DFT results

niobium oxytribromide (NbOBr3) (P-421m) / r2SCAN+rVV10 / formation energy per atom: -1.57 eV per atom [observed: NbOBr3 (phase not stated): formation enthalpy -179.3 kcal/mol, or -1.555 eV/atom (298 K)]
Hf3GeN (Cmcm) / PBEsol / average volume per atom: 15.8 Å³/atom
Ga2InP3 (Cc) / HSE06 / computed minimum direct band gap: 2.26 eV / computed Eg^SOC: 2.21 eV
AlYSe3 (P21/c) / r2SCAN+rVV10 / bulk modulus B0: 53 GPa
Ga5Cu12Dy2 (R-3m) / r2SCAN (remark: 4f moments left out) / magnetic moment per atom: 0.00 μB/atom
Cu3MgSc2 (P-3m1) / r2SCAN / modulus of rigidity: 43 GPa / Young's modulus: 111 GPa
Ba16Co15RhO48 (P-1) / r2SCAN+U / modulus of rigidity: 28 GPa / Young's modulus: 76 GPa
open-framework Si (Si24) (Cmcm) / r2SCAN / average volume per atom: 21.6 Å³/atom [observed: Si (Fd-3m): volume 20.02 Å³/atom (300 K, diffraction)]
AlTa4C2 (Cmcm) / r2SCAN / modulus of rigidity: 121 GPa / Young's modulus: 311 GPa
BiOS(101) surface (I4/mmm) / r2SCAN+rVV10 / ionization potential (IP): 4.53 eV
β-barium orthotitanate, native O interstitial (O_{i}) / r2SCAN, against HSE06's band edges / depth of the donor charge transition level from the CBM: 4.94 eV / acceptor level position above Ev: 2.49 eV / distance of the deepest charge transition level from the closer band edge: 2.49 eV
SnHgF6 (R-3) / r2SCAN+rVV10 / average volume per atom: 14.5 Å³/atom